Calculated properties

## hexagonal FeSe (space group P63/mmc)
DFT-PBEsol results
magnetic moment per atom: 1.2 Bohr magnetons per atom

## zinc chloride (ZnCl2), free-standing 2D crystal
hybrid DFT (HSE06) results
E_vac − E_CBM: 2.5 eV

## NPb3Sb (space group No. 221)
MACE-MPA-0 (machine-learned potential) results
V/N: 26 A^3/atom

## chalcopyrite copper gallium diselenide, -0.5% uniaxial deformation along [110]
DFT-PBEsol results
V/N: 21 A^3/atom
expt.: unstrained CuGaSe2 (I-42d): volume 21.76 Å³/atom (293 K, diffraction)

## GeO6Si2 (space group No. 21), -1% uniaxial deformation along [001]
GLLB-SC results
electron effective mass: 0.60 m_0

## AlGaInP3 (space group No. 44)
DFT-PBEsol results
hole effective mass (harmonic mean over directions): 0.233 m_0

## BiI6Sb, free-standing 2D crystal, uniaxially strained by -2% along a shortest lattice vector
hybrid DFT (HSE06) results
E_vac − E_CBM: 3.9 eV

## AsB3Ga3N5 (space group No. 156), (0001) biaxial strain, ε = -1.6%
DFT-PBEsol results
remark: doubtful
density of states N(E) averaged over approximately E_F ± 0.4 eV: 0.112 states/eV per atom

## O6Pb2SnZr (space group No. 160)
DFT-PBE results
electron effective mass: 0.34 m_0

## Sn2CGe (space group Pmn21)
PET-OMAD-S (machine-learned potential) results
remark: without LO-TO splitting
top zone-centre optical mode: 547 cm^-1

## ordered GeTe0.75Se0.25 (space group No. 160)
DFT-PBEsol results
V/N: 25 A^3/atom

## KLaPt2Sb2 (space group No. 25), (001) biaxial strain, ε = -1.5%
vdW-DF-cx results
density of states N(E) averaged over approximately E_F ± 0.2 eV: 0.558 states/eV per atom

## HfNb3O8 (space group No. 71), pressure: 6 GPa
DFT (r2SCAN) results
cell parameter a: 6.010 angstrom
cell length b: 6.763 angstrom
lattice parameter c: 6.912 angstrom
ρ: 6.918 g/cm3
avg. NN distance r_NN: 2.004 angstrom
distance from hafnium to the closest atom in its first coordination shell: 2.076 angstrom

## half-Heusler BiCoZr, -1.5% uniaxial deformation along [110]
DFT (LDA) results
remark: without LO-TO splitting
top zone-centre optical mode: 236 cm^-1

## RuS6Sr2Ti (space group No. 87)
LAK results
remark: doubtful: it includes the strain energy of another functional's geometry
enthalpy of formation: -1.4 eV atom⁻¹

## aluminum antimonide (AlSb)
DFT (LDA) results
V/N: 28 A^3/atom
expt.: volume 28.86 Å³/atom (diffraction)